Within PBE, Al4SbAs3 in P-43m (uniaxial strain ε = +3% along [001]) is found to have a mass per unit volume of 3.712 g cm⁻³, a mean nearest-neighbor separation of 2.533 Å, a shortest As nearest-neighbour distance of 2.518 Å, a longest As bond length in the first coordination shell of 2.521 Å and an average lateral strain of -0.915 %.
InSe in F-43m was studied in PBE+D3(BJ), where its mass per unit volume equals 4.677 g cm⁻³, its mean nearest-neighbor separation equals 2.817 Å, its a-axis lattice constant equals 6.504 Å and its shortest In nearest-neighbor distance equals 2.817 Å. In the lab, InSe (phase not stated) shows a density of 5.55 g/cm³.
TlGaSeTe in P-6m2 was studied in PBE+D3(BJ), where its mass per unit volume equals 6.694 g cm⁻³, its mean nearest-neighbor separation equals 2.689 Å, its a-axis lattice constant equals 4.089 Å, its lattice constant c equals 16.47 Å and its mean distance d_avg of the 4 nearest atoms from the Tl site equals 2.864 Å.
CoCuIn in P3m1 was studied in LDA, where its mass per unit volume equals 9.942 g cm⁻³, its mean nearest-neighbor separation equals 2.535 Å, its a-axis lattice constant equals 4.194 Å, its lattice constant c equals 5.204 Å and its mean distance d_avg of the 14 nearest atoms from the Co site equals 2.750 Å.
CdHgSe2 in P-4m2 was studied in LDA, where its mass per unit volume equals 7.110 g cm⁻³, its mean nearest-neighbor separation equals 2.607 Å, its a-axis lattice constant equals 4.272 Å, its lattice constant c equals 6.026 Å and its mean distance d_avg of the 4 nearest atoms from the Se site equals 2.614 Å.
Within PBEsol, NbBSn2 in R3m is found to have a mass per unit volume of 7.632 g cm⁻³, a mean nearest-neighbor separation of 2.493 Å, an a-axis lattice constant of 3.298 Å, a lattice constant c of 23.64 Å and a first-shell ⟨d⟩ at the Sn site of 3.142 Å.
Within PBE, Sc2PbSnO6 in Pmn21 is found to have a mass per unit volume of 6.574 g cm⁻³, a mean nearest-neighbor separation of 2.135 Å, an a-axis lattice constant of 8.016 Å, a unit cell dimension b of 5.830 Å, a lattice constant c of 5.532 Å and a mean distance d_avg of the 6 nearest atoms from the Sn site of 2.157 Å.
Within PBEsol, Ba2ZrTiO6 in Fm-3m (pressurized to 6 GPa) is found to have a mass per unit volume of 6.449 g cm⁻³, a mean nearest-neighbor separation of 2.149 Å and a shortest Ti nearest-neighbor distance of 1.958 Å.
Within PBEsol, Zr3TiSe8 in I-42m is found to have a mass per unit volume of 5.711 g cm⁻³, a mean nearest-neighbor separation of 2.561 Å, an a-axis lattice constant of 6.453 Å, a lattice constant c of 13.31 Å and a first-shell ⟨d⟩ at the Se site of 2.618 Å.
Sr2SbNbTe6 in P-3m1 was studied in PBEsol, where its mass per unit volume equals 5.652 g cm⁻³, its mean nearest-neighbor separation equals 2.962 Å, its a-axis lattice constant equals 7.379 Å, its lattice constant c equals 7.200 Å and its mean distance d_avg of the 12 nearest atoms from the Sr site equals 3.843 Å.
YbTlSSe in R3m was studied in PBE, where its mass per unit volume equals 7.754 g cm⁻³ and its mean nearest-neighbor separation equals 2.904 Å.
Within PBEsol, fluorite-type CoSi2 in Fm-3m (at 4 GPa) is found to have a mass per unit volume of 5.200 g cm⁻³, a mean nearest-neighbor separation of 2.285 Å and a shortest Co nearest-neighbor distance of 2.285 Å. Experimentally, CoSi2 (cubic, Fm-3m) at ambient pressure has a density of 4.95 g/cm³.
Within r2SCAN, B2 AgCd is found to have a mass per unit volume of 9.786 g cm⁻³, a mean nearest-neighbor separation of 2.896 Å, an a-axis lattice constant of 3.344 Å and a mean distance d_avg of the 8 nearest atoms from the Ag site of 2.896 Å. Experimentally, it has a = 3.33 Å (β', CsCl type, 298 K).
Te2MoO9 in Cmmm was studied in PBEsol, where its mass per unit volume equals 4.691 g cm⁻³, its mean nearest-neighbor separation equals 1.900 Å, its a-axis lattice constant equals 7.257 Å, its unit cell dimension b equals 12.73 Å, its lattice constant c equals 3.795 Å and its mean distance d_avg of the 6 nearest atoms from the Te site equals 1.912 Å.
Within PBE, Cr3Ga in Pm-3n is found to have a mass per unit volume of 7.744 g cm⁻³, a mean nearest-neighbor separation of 2.364 Å, an a-axis lattice constant of 4.592 Å and a mean distance d_avg of the 14 nearest atoms from the Cr site of 2.668 Å. Experimentally, it has a = 4.64 Å (Cr3Si type).
Within PBEsol, RuCo2 in P-3m1 (remark: not the ground state) is found to have a mass per unit volume of 10.54 g cm⁻³, a mean nearest-neighbor separation of 2.471 Å, an a-axis lattice constant of 2.554 Å, a lattice constant c of 6.105 Å and a mean distance d_avg of the 12 nearest atoms from the Ru site of 2.554 Å.
BaMgBiCl in P4/nmm was studied in PBEsol, where its mass per unit volume equals 4.761 g cm⁻³, its mean nearest-neighbor separation equals 2.733 Å, its a-axis lattice constant equals 5.654 Å, its lattice constant c equals 8.862 Å and its mean distance d_avg of the 4 nearest atoms from the Bi site equals 3.028 Å.
Within PBE, HfTa2TiO8 in Cmmm is found to have a mass per unit volume of 8.295 g cm⁻³, a mean nearest-neighbor separation of 2.035 Å, an a-axis lattice constant of 6.759 Å, a unit cell dimension b of 6.889 Å, a lattice constant c of 6.160 Å and a mean distance d_avg of the 6 nearest atoms from the Ta site of 2.043 Å.
TaP2 in C2/m was studied in PBEsol, where its mass per unit volume equals 8.632 g cm⁻³, its mean nearest-neighbor separation equals 2.444 Å, its a-axis lattice constant equals 8.824 Å, its unit cell dimension b equals 3.247 Å, its lattice constant c equals 7.473 Å and its lattice angle β of the conventional cell equals 119.2 °. Experiment gives it a density of 8.521 g/cm³ (X-ray) and a = 8.869, b = 3.269, c = 7.499 Å (single crystal, single-crystal X-ray diffraction, on the paper's own axes).
Within PBEsol, Nb2TiN3 in I4/mmm is found to have a mass per unit volume of 7.535 g cm⁻³, a mean nearest-neighbor separation of 2.130 Å, an a-axis lattice constant of 3.064 Å, a lattice constant c of 12.95 Å and a mean distance d_avg of the 6 nearest atoms from the Nb site of 2.175 Å.
ZrSi3CGe3 in R3m was studied in r2SCAN, where its mass per unit volume equals 4.482 g cm⁻³, its mean nearest-neighbor separation equals 2.128 Å, its a-axis lattice constant equals 7.077 Å, its lattice constant c equals 10.39 Å and its mean distance d_avg of the 4 nearest atoms from the Zr site equals 2.518 Å.
Within LDA, CoNiAl2 in P4/mmm is found to have a mass per unit volume of 6.363 g cm⁻³, a mean nearest-neighbor separation of 2.436 Å, an a-axis lattice constant of 2.802 Å, a lattice constant c of 5.703 Å and a mean distance d_avg of the 14 nearest atoms from the Al site of 2.603 Å.
ZrHfSi2 in P21/m was studied in PBEsol, where its mass per unit volume equals 7.960 g cm⁻³, its mean nearest-neighbor separation equals 2.578 Å, its a-axis lattice constant equals 5.243 Å, its unit cell dimension b equals 3.766 Å, its lattice constant c equals 6.887 Å and its lattice angle β of the conventional cell equals 90.17 °.
Within rev-vdW-DF2, CdP2SnS6 in R-3 (100% unlike-species pairs, R-3 ordering) is found to have a mass per unit volume of 3.479 g cm⁻³, a mean nearest-neighbor separation of 2.204 Å, an a-axis lattice constant of 6.431 Å and a lattice constant c of 38.82 Å.
Ga4Al2P3N3 in Pm was studied in PBEsol, where its mass per unit volume equals 4.259 g cm⁻³, its mean nearest-neighbor separation equals 2.050 Å, its a-axis lattice constant equals 6.076 Å, its unit cell dimension b equals 3.491 Å, its lattice constant c equals 8.599 Å and its lattice angle β of the conventional cell equals 90.33 °.
Hf3Si3N8 in Pm was studied in PBEsol, where its mass per unit volume equals 6.690 g cm⁻³, its mean nearest-neighbor separation equals 1.834 Å, its a-axis lattice constant equals 7.852 Å, its unit cell dimension b equals 3.168 Å, its lattice constant c equals 7.962 Å and its lattice angle β of the conventional cell equals 113.5 °.
Within PBEsol, SiSn in P3m1 is found to have a mass per unit volume of 4.563 g cm⁻³, a mean nearest-neighbor separation of 2.516 Å, an a-axis lattice constant of 4.202 Å, a lattice constant c of 10.48 Å and a mean distance d_avg of the 4 nearest atoms from the Sn site of 2.689 Å.
Within PBEsol, cubic KTaO3 (biaxially strained by -1.6% in the (001) plane) is found to have a mass per unit volume of 7.194 g cm⁻³, a mean nearest-neighbor separation of 2.134 Å, a shortest O nearest-neighbour distance of 1.963 Å, a longest O bond length in the first coordination shell of 2.007 Å and an ε_⊥ (normal to the (001) plane) of 0.576 %. Experimentally, unstrained KTaO3 (cubic perovskite, Pm-3m) has a density of 7.012 g/cm³.
Within PBEsol, B2 ZrOs is found to have a mass per unit volume of 13.64 g cm⁻³, a mean nearest-neighbor separation of 2.813 Å, an a-axis lattice constant of 3.248 Å and a mean distance d_avg of the 8 nearest atoms from the Zr site of 2.813 Å. Experiment gives it a = 3.263 Å (diffraction).
Li2InPb in Fm-3m (biaxially strained by +3% in the (001) plane) was studied in r2SCAN, where its mass per unit volume equals 6.616 g cm⁻³ and its mean nearest-neighbor separation equals 3.016 Å.
LiAsF6 in R-3 was studied in PBEsol, where its mass per unit volume equals 3.401 g cm⁻³, its mean nearest-neighbor separation equals 1.793 Å, its a-axis lattice constant equals 5.021 Å, its lattice constant c equals 13.14 Å and its mean distance d_avg of the 6 nearest atoms from the As site equals 1.759 Å. Measurements on LiAsF6 (R-3) find a = 5.016, c = 13.028 Å (powder XRD).
Y2PbZrO6 in R32 was studied in PBEsol, where its mass per unit volume equals 6.466 g cm⁻³, its mean nearest-neighbor separation equals 2.112 Å, its a-axis lattice constant equals 5.918 Å, its lattice constant c equals 14.54 Å and its mean distance d_avg of the 6 nearest atoms from the Y site equals 2.244 Å.